tetragonal KN3 was studied in r2SCANh, where its volume equals 16.3 Å³ per atom. In the lab, it shows a volume of 16.62 Å³/atom (diffraction).